Calculations on FeCo4PdPt5Cu [Pm] with r²SCAN yield an average DOS within approximately ±0.4 eV of the Fermi level of 0.709 states/eV per atom, a spin polarization ratio near the Fermi energy of -56.56 %, a maximum spin magnetic moment on a single atom of 3.348 Bohr magnetons and a FeCo4Pt6Cu–FeCo4Pd6Cu mixing energy (Pmm2 endmembers as reference) of -4.535 meV/atom.
Calculations on Ge1 Pt1 Si1 [P4/mmm, No. 123] with HSE yield an average DOS within approximately ±0.4 eV of the Fermi level of 0.288 states/eV per atom.
With TM, we obtain for W_Ta (site 1 of 4) in Mo3 Ta5 [I4mm, No. 107] (1 in 20) an average DOS within approximately ±0.4 eV of the Fermi level of 0.852 states/eV per atom.
Calculations on neutral V_Si in C4 Si2 Ta3 Ti3 [P-3m1, No. 164] (48-atom cell) with r2SCAN+SOC yield an average DOS within approximately ±0.4 eV of the Fermi level of 0.344 states/eV per atom.
Calculations on Ag1 Al7 Ca2 [P4mm, No. 99] with r2SCAN+SOC yield an average DOS within approximately ±0.4 eV of the Fermi level of 0.231 states/eV per atom.
With r²SCAN, we obtain for neutral V_Al (site 3 of 3) in Al4 Mg1 Pd3 Y2 [P-4m2, No. 115] (30-atom cell) an average DOS within approximately ±0.4 eV of the Fermi level of 0.554 states/eV per atom.
With optB88-vdW, we obtain for B_C (next to 5 Hf and 1 Zr) in ordered Hf1.5Zr0.5CN [P4mm, No. 99] (1 in 8) (remark: doubtful: the k-mesh, or the interpolation on it, may be too coarse) an average DOS within approximately ±0.4 eV of the Fermi level of 0.184 states/eV per atom.
With HSE, we obtain for Ga substituting for Si (next to 3 Ni and 6 Ti) in TiNiSi [P-62m] (1 in 9) an average DOS within approximately ±0.4 eV of the Fermi level of 0.395 states/eV per atom.
Calculations on Au1 Pd6 Sn1 [P-6m2, No. 187] with MS2 yield an average DOS within approximately ±0.4 eV of the Fermi level of 0.944 states/eV per atom.
Calculations on neutral V_Al (next to 6 Al and 6 Cu) in Al2 Cu2 Ni1 [R3m, No. 160] (35-atom cell) with GGA-PBEsol yield an average DOS within approximately ±0.4 eV of the Fermi level of 0.475 states/eV per atom.
Calculations on neutral V_Si (site 3 of 3) in Pt3 Rh1 Si4 Zr2 [P-4m2, No. 115] (40-atom cell) with HSE12s yield an average DOS within approximately ±0.4 eV of the Fermi level of 0.268 states/eV per atom.
With HSE, we obtain for neutral H_i in Ge2 Ti2 W1 [P4/mbm, No. 127] (30-atom cell) an average DOS within approximately ±0.4 eV of the Fermi level of 0.321 states/eV per atom.
Calculations on neutral Al_Mo in ordered W1.5Mo1.5Al [R32, No. 155] (32-atom cell) with HISS yield an average DOS within approximately ±0.4 eV of the Fermi level of 0.324 states/eV per atom.
With r2SCAN+SOC, we obtain for rutile iridium oxide an average DOS within approximately ±0.4 eV of the Fermi level of 0.438 states/eV per atom.
With r²SCAN, we obtain for neutral Cu_Si (3-fold site) in Ca1 Cu4 La2 Si4 [Immm, No. 71] (33-atom cell) an average DOS within approximately ±0.4 eV of the Fermi level of 0.434 states/eV per atom.
Calculations on La_Sr in Pt3 Sn1 Sr2 [R-3m, No. 166] (1 in 8) with LDA yield an average DOS within approximately ±0.4 eV of the Fermi level of 0.472 states/eV per atom.
Calculations on Si3 Ti2 [P63/mmc, No. 194] with mBEEF yield an average DOS within approximately ±0.4 eV of the Fermi level of 0.485 states/eV per atom.
Calculations on Os substituting for Fe (13-fold site) in Fe2Si [P-62m] (1 in 18) with GGA-PBEsol (remark: doubtful: it relaxed to a cell whose proportions differ from the given one's by over 8%) yield an average DOS within approximately ±0.4 eV of the Fermi level of 0.894 states/eV per atom, a spin polarization ratio near the Fermi energy of -28.51 %, a net spin magnetic moment per cell of 29.73 Bohr magnetons and a maximum spin magnetic moment on a single atom of 2.171 Bohr magnetons.
With GGA-PBEsol, we obtain for neutral Cu_Ga in Cu1 Ga1 O6 Sn2 [R3, No. 146] (40-atom cell) (remark: doubtful: a missing or small moment may come from starting with too little spin, or none) an average DOS within approximately ±0.4 eV of the Fermi level of 0.661 states/eV per atom.
With r2SCAN-L, we obtain for Ge2 Pd1 Y1 Zn1 [I-4m2, No. 119] an average DOS within approximately ±0.4 eV of the Fermi level of 0.223 states/eV per atom.
Calculations on Pt_W in tungsten diarsenide (WAs2) [C2/m, No. 12] (8.33% Pt) with mBEEF yield an average DOS within approximately ±0.4 eV of the Fermi level of 0.380 states/eV per atom.
Calculations on neutral V_Hf (4-fold site) in Hf1 S3 Sn1 Te1 [Cm, No. 8] (24-atom cell) with r2SCAN+D3(BJ) (remark: doubtful: the average over energy may be far from the value at the Fermi level itself, and can even change the other way) yield an average DOS within approximately ±0.4 eV of the Fermi level of 0.054 states/eV per atom.
With GGA-PBEsol, we obtain for a neutral Ti-on-Ir antisite in Ti3Ir2CuGaAl2 [Amm2] (27-atom cell) an average DOS within approximately ±0.4 eV of the Fermi level of 0.604 states/eV per atom.
Calculations on Pb_Mg in Mg1 O1 Y3 [R-3m, No. 166] (1 in 7) with OFR2 yield an average DOS within approximately ±0.4 eV of the Fermi level of 0.602 states/eV per atom.
Calculations on Ti_V (next to 8 Pd and 4 V) in Pd5 V3 [Cmmm, No. 65] (1 in 12) with GGA-PBEsol yield an average DOS within approximately ±0.4 eV of the Fermi level of 1.132 states/eV per atom.
With optB88-vdW, we obtain for Y substituting for Ca in Ca2PdZn7 [C222] (1 in 6) (remark: doubtful) an average DOS within approximately ±0.4 eV of the Fermi level of 0.426 states/eV per atom.
With GGA-PBEsol, we obtain for neutral Ni_Mn (next to 4 Mn, 4 Ni and 4 Pt) in Fe3 Mn3 Ni4 Pt2 [P2/m, No. 10] (36-atom cell) an average DOS within approximately ±0.4 eV of the Fermi level of 0.925 states/eV per atom, a spin polarization ratio near the Fermi energy of -16.86 %, a net spin magnetic moment per cell of 45.16 Bohr magnetons and a maximum spin magnetic moment on a single atom of 3.223 Bohr magnetons.
Calculations on bcc iron with LDA yield an average DOS within approximately ±0.4 eV of the Fermi level of 1.021 states/eV per atom, a spin polarization ratio near the Fermi energy of 27.02 % and a maximum spin magnetic moment on a single atom of 2.042 Bohr magnetons. Experimentally, it has an ordered moment of 2.2 μB (for Fe, neutron scattering).
Calculations on P_Sb in anti-Th3P4-type Gd4Sb3 (1 in 12) with r²SCAN yield an average DOS within approximately ±0.4 eV of the Fermi level of 0.408 states/eV per atom, a spin polarization ratio near the Fermi energy of 48.63 %, a net spin magnetic moment per cell of 124 Bohr magnetons and a maximum spin magnetic moment on a single atom of 7.504 Bohr magnetons.
With r²SCAN, we obtain for Fe8 Nb3 Zr1 [R3m, No. 160] an average DOS within approximately ±0.4 eV of the Fermi level of 0.846 states/eV per atom, a spin polarization ratio near the Fermi energy of 24.58 % and a maximum spin magnetic moment on a single atom of 2.554 Bohr magnetons.
Calculations on neutral C_Si (next to 3 C) in C1 Si3 [P-3m1, No. 164] (32-atom cell) with GFN1-xTB (tight binding) yield an average DOS within approximately ±0.4 eV of the Fermi level of 0.229 states/eV per atom.
With GGA-PBEsol, we obtain for S_Se (next to 1 Mg and 3 Sc) in Mg1 Sc4 Se8 Y1 [R3m, No. 160] (1 in 16) an average DOS within approximately ±0.4 eV of the Fermi level of 0.475 states/eV per atom.